## Ra2ZnWO6 in Fm-3m
LDA results
frequency of the lowest Γ-point optical mode (negative values denote imaginary frequencies): 102.5 1/cm

## rhombohedral RbSe3Br in R3m
PBEsol results
volume per atom: 34.2 A^3/atom

## tetragonal Al4InPSb4 in I-4
MS2 results
remark: doubtful: it includes the strain energy of another functional's geometry
E_f: -0.29 eV/atom

## wurtzite ZnTe in P63mc, +1.5% biaxial strain in the (10-10) plane
HSE06 results
computed bandgap: 2.06 eV
experimental value: ZnTe (P63mc): band gap 2.3 eV (nanostructure, micro-photoluminescence of single nanowires at room temperature)